Compound, Space group, Case, Method, Ionization potential (IP) [eV], experiment
zinc-blende GaP, F-43m, "(110) surface, 7.7 Å film", PBE+D3(BJ), 5.37, ionisation energy 5.95 eV ((110) face)